DFT results

Measurements on ZrO2 (baddeleyite, P21/c) find a formation enthalpy of -1100.6 kJ/mol.
Task: estimate the GGA-PBEsol result for rutile-type zirconium oxide (remark: doubtful: it includes the strain energy of another functional's geometry).
Answer: formation energy from the elements -3.5 eV/atom

Task: estimate the r2SCAN meta-GGA result for GaInS2 [I222].
Answer: electron effective mass 0.36 m₀

Measurements on Si0.5Ge0.5 (alloy, amorphous) find an optical gap of 1.45 eV (film, hydrogenated a-Si,Ge:H, about 50 at.% Ge, glow discharge, Tauc plot).
Task: estimate the GGA-PBE result for SiGe [P3m1] (+0.5% uniaxial strain along [1-100]).
Answer: calculated electronic band gap 0.3 eV

Q: What does DFT-LDA give for a two-dimensional crystal of germanium monoselenide (+2.4% uniaxial strain along the shortest lattice vector) (remark: doubtful: the k-points may have missed a band edge, or a crossing of bands)?
A: The calculated Eg (direct) is 1.078 eV.

Q: What does GGA-PBEsol give for lithium strontium orthosilicate [P3121] ([11-20]–[1-100] shear strain: +3.38%)?
A: The average nearest-neighbor distance is 1.831 Å, the shortest O–neighbor distance in the first coordination shell is 1.646 Å and the distance from O to its farthest first-shell neighbor is 1.658 Å.

Q: What does DFT-LDA give for orthorhombic bismuth metasilicate [Cmc21]?
A: The volume per atom is 13 A^3/atom.

When YTaO4 (C2/c) is measured, the optical gap is 5.0 eV (single crystal, absorption edge from Tauc plots of polarized transmittance).
Q: What does PBE0@PBE give for M-YTaO4 [C2/c]?
A: The calculated Eg (direct) is 6.750 eV.

Q: What does HSE06 hybrid DFT give for O9Pb3SnZr2 [Pm]?
A: The calculated electronic band gap is 3.9 eV.

Task: estimate the PBE+D3(BJ) result for GaInSe2 [R3m].
Answer: formation energy from the elements -0.5 eV/atom

Q: What does GGA-PBE give for HfN2Ti2Zr [P21] ((010) in-plane biaxial strain of -3.6%)?
A: The density of states N(E) averaged over approximately EF ± 0.4 eV is 0.560 states/eV per atom, the strain energy per atom is 27.26 meV/atom and the average in-plane stress (σxx + σyy)/2 (tensile > 0) is -8.551 GPa.

Task: estimate the r2SCAN meta-GGA result for CoScSi [Pnma].
Answer: density of states N(E) averaged over approximately EF ± 0.4 eV 0.500 states/eV per atom

Q: What does r2SCAN+rVV10 give for C3Si2Sn [P3m1]?
A: The volume per atom is 13 A^3/atom.

Q: What does GGA-PBE give for Ba2O6TiZr [P4/mmm] (+2% biaxial (110) strain at constant perpendicular cell length)?
A: The average nearest-neighbor distance is 2.227 Å, the shortest Zr–neighbor distance in the first coordination shell is 2.097 Å and the distance from Zr to its farthest first-shell neighbor is 2.203 Å.

Q: What does PET-MAD-S 1.6 (machine-learned potential) give for Al8Co4NiPt2Ti [Imm2] ((001) in-plane biaxial strain of +3%)?
A: The volume per atom is 13 A^3/atom.

Task: estimate the GGA-PBEsol result for CsKNb2O6 [P4/mmm].
Answer: electron effective mass 0.38 m₀

Task: estimate the DFT-LDA result for a sheet of MoReSe3S (-1.2% uniaxial strain along a shortest lattice vector).
Answer: work function φ 4.5 eV